Simulation summary

PdPtGeSi (#6) by MACE-MPA-0 (machine-learned potential) => softest optical mode frequency at q = 0 (negative if unstable) 49.93 cm^-1
BaPd2PAs (#123), (001) in-plane biaxial strain of +3%, no out-of-plane cell relaxation by DFT-PBE => E_strain 15.48 meV/atom, mean in-plane normal stress in the tension-positive convention 3.886 GPa
L10 NiFe (P4/mmm), +3% uniaxial strain along [001] by revPBE => near-Fermi-level density of states (DOS, window half-width ≈ 0.2 eV) 0.657 states/eV per atom, mean magnitude of the group velocity on the Fermi surface 4.606 10⁵ m/s, spin polarization near E_F -50.05 %, maximum spin magnetic moment on a single atom 2.703 μ_B, E_strain 6.674 meV/atom, uniaxial stress σ (positive in tension) 5.282 GPa [experiment: unstrained Fe0.5Ni0.5 (alloy, Fm-3m): ordered moment 2.54 μB (single crystal, for Fe, 300 K, disordered, neutron scattering)]
ZnGeO2 (Cmc21) by rSCAN => calculated band gap E_g 1.69 eV
α-Ge3N4 by SevenNet-l3i5 (machine-learned potential) => softest optical mode frequency at q = 0 (negative if unstable) 106.2 cm^-1
ZnO (#136), -2.25% [100] uniaxial strain by vdW-DF2 => average volume per atom 13.5 A^3/atom [experiment: unstrained ZnO (P63mc): volume 11.90 Å³/atom (293 K, diffraction)]
Bi2O2Se (I4/mmm), +1.2% biaxial strain in the (110) plane by PET-OMAD-S (machine-learned potential) => softest optical mode frequency at q = 0 (negative if unstable) 35.51 cm^-1
FeCo2 (#164) by DFT-PBEsol => enthalpy of formation 0.05 eV atom⁻¹
theta-Al2O3 (C2/m), -1.6% biaxial strain in the (001) plane by HSE06@PBE => calculated band gap E_g 6.63 eV [experiment: unstrained Al2O3 (θ, C2/m): band gap 7.4 eV]
monoclinic ZrO2 (#14), (010) biaxial strain, ε = -1.5% by HSE06@PBE => calculated lowest direct bandgap 5.612 eV [experiment: unstrained ZrO2 (monoclinic, P21/c): smallest direct gap 5.3 eV (electron energy loss spectroscopy)]
ScBiAl2O6 (R3) by PBE0 (remark: doubtful: the step to a band edge, which was taken from another method's bands, may not hold here) => calculated band gap E_g 4.97 eV
Ta2Nb2AsP3 (Pmm2), -2.4% uniaxial strain along [100] by PET-OMat-S (machine-learned potential) => E_strain 6.748 meV/atom, uniaxial stress σ (positive in tension) -5.430 GPa
HfSSe (#156) by DFT (LDA) => average volume per atom 21.9 A^3/atom
W3MoSe8 (#44), (010) biaxial strain, ε = -2% by PBE+D3(BJ) => calculated band gap E_g 0.86 eV
HfZrGe2O8 (#21) by LDA+U => calculated lowest direct bandgap 2.941 eV
Ga4SeS3 (#156), under an applied pressure of 4 GPa by PBE+D3(BJ) => lattice constant a 3.559 Å, cell parameter along the c axis 14.79 Å, volumetric mass density 4.645 g/cm³, average nearest-neighbor distance 2.343 Å, d_min(Ga–first shell) 2.320 Å, longest center-to-vertex distance in the Ga coordination polyhedron 2.409 Å
cubic Ni4N by DFT-PBE => volumetric mass density 7.960 g/cm³, average nearest-neighbor distance 2.020 Å, lattice constant a 3.730 Å, minimum distance from Ni to any other atom 1.865 Å [experiment: a = 3.72 Å (cubic, Fe4N type)]
B2 IrAl (Pm-3m) by DFT (LDA) => bulk elastic modulus 260 GPa
CoRh2O4 (Fd-3m), +1% biaxial strain in the (001) plane by DFT-PBEsol => average volume per atom 10.8 A^3/atom
Ir4GeSi3 (#6) by DFT (r2SCAN) => near-Fermi-level density of states (DOS, window half-width ≈ 0.2 eV) 0.465 states/eV per atom
TiTaO4 (#113), (001) biaxial strain, ε = -1.5% by DFT (LDA) => net magnetization 0.16 μB/atom
AuAg2Cl3 (#63) by vdW-DF-C09 => average volume per atom 21.2 A^3/atom
CuPt-ordered InGaP2 (R3m), +3% biaxial strain in the (0001) plane, other dimensions held by GFN1-xTB (tight binding) => E_strain 20.61 meV/atom, mean in-plane normal stress in the tension-positive convention 4.248 GPa
AlBAs2 (#164) by DFT (LDA) => average volume per atom 17.5 A^3/atom